## (1 0 0) IrNbSr surface (space group #129), 4.5 Å slab
DFT-LDA results
calculated E_g: 0.00 eV

## CsScCdBr6 (space group P312), (11-20) surface, 14.0 Å film
GGA-PBEsol results
calculated E_g: 2.77 eV

## (1 0 0) Cu2Si2Yb surface (space group #139), 5.9 Å slab
HISS results
calculated E_g: 0.00 eV
experiment: bulk Cu2Si2Yb (I4/mmm): band gap = 0 eV (a metal, no gap)

## Ba2Ga2SrZn2 (space group #166)
HISS results
calculated E_g: 0.00 eV

## molybdenum(IV) telluride (space group #187)
HISS+SOC results
calculated E_g: 1.12 eV
experiment: MoTe2 (phase not stated): band gap = 1.0 eV (layer-type structure)

## Sb2SnSrZn (space group #36)
DFT-LDA results
calculated E_g: 0.00 eV

## AlInS3 (space group #12)
GW (G0W0 from PBEsol) results
calculated E_g: 2.72 eV

## (0001) Pd2Se3 surface (space group #167), 10.9 Å slab
OFR2 results
calculated E_g: 0.00 eV